First-principles data

rock-salt NiO, (110)-oriented surface, thickness t = 8.7 Å by DFT (PBEsol) (remark: doubtful: the cells may be in different spin or electronic states, so their differences needn't come from the stated change) → magnetic moment 0.10 μB/atom
Ga3AlAs4 (space group P-4m2, tetragonal), Fe_{Ga} center (site 2 of 2), +1% biaxial strain in the (001) plane, 1/12 doping by DFT (PBEsol) → substitution energy 2.01 eV
TaWN2 (space group Imm2, orthorhombic), (100)-oriented surface, thickness t = 4.3 Å by optB88-vdW → density of states within about 0.2 eV of the Fermi level 0.898 states/eV per atom
Ir4Cd (space group R-3m, rhombohedral), (10-11)-oriented surface, thickness t = 7.1 Å by DFT (r2SCAN) → surface energy 2.24 J/m2
trirutile MgTa2O6 by HSE06@PBE → calculated band gap 4.81 eV [expt.: optical gap 4.28 eV (at an unstated temperature, from the absorption edge in transmission, on a single crystal)]
AlBN2 (space group P3m1, trigonal) by hybrid DFT (HSE06) → calculated band gap 5.61 eV
Ta2NbN3 (space group P-62c, hexagonal), (10-10)-oriented surface, thickness t = 13.6 Å by DFT (PBE) → mean distance to the nearest neighbour 2.053 Å, distance between the film's outermost nuclei 12.59 Å, shortest distance between two atoms 1.961 Å
InGa3P4 (space group Cm, monoclinic) by MS2 (remark: doubtful: it includes the strain energy of another functional's geometry) → formation energy -0.35 eV/atom
Al8Se7S (space group Cm, monoclinic), Pb_{Al} center (site 8 of 8), 1 out of 16 by DFT (r2SCAN) (remark: doubtful: it includes the strain energy of another functional's geometry) → substitution energy 2.16 eV
Ti (space group Fm-3m, cubic), (001)-oriented surface, thickness t = 8.1 Å by DFT (r2SCAN) (remark: doubtful: it includes the strain energy of another functional's geometry) → surface energy 1.71 J/m2 [expt.: Ti (P63/mmc): mean surface energy 1.7 J/m²]
MnSiSb2 (space group P3m1, trigonal), (11-20)-oriented surface, thickness t = 6.0 Å by DFT (LDA) → magnetic moment 0.92 μB/atom
LaSc2BiO6 (space group R3, rhombohedral) by DFT (PBEsol) → elastic constant C13 71.95 GPa, elastic constant C33 148.9 GPa, elastic constant C44 64.47 GPa